monoclinic GaVO$_4$ (gallium orthovanadate) (space group #12), (001) facet, 12.4-Å-thick slab | r2SCAN+D3(BJ)-ATM | ionization energy 7.25 eV
F1 I2 La1, Y$_\text{La}$ center in a sheet, on 1 of 9 sublattice sites | r2SCAN meta-GGA | ionization energy 6.79 eV
tetragonal SnSe (tin(II) selenide) (space group #87), (100) facet, 11.4-Å-thick slab | DFT (PBEsol) | ionization energy 5.03 eV; vs expt.: SnSe (orthorhombic (GeS-type, Pnma)): ionisation energy 4.92 eV ((100) face, XPS secondary cut-off)
MgLa2HfO6, (11-20) film, about 11 Å thick | r2SCAN meta-GGA | ionization energy 6.06 eV
tetragonal Al1 Na1 Se2(100) slab (space group #140), 7.5-Å-thick slab | r2SCAN meta-GGA | ionization energy 6.46 eV
trigonal Cd2 Ra1 Sb2(11-20) slab (space group #164), 12.0-Å-thick slab | DFT (PBEsol) | ionization energy 3.68 eV
ScSb3Se4Te2, sheet | HSE06 hybrid DFT (remark: doubtful) | ionization energy 5.98 eV
hexagonal Ba1 Sb1 Tl1(10-10) slab (space group #186), 12.6-Å-thick slab | HISS+SOC | ionization energy 3.33 eV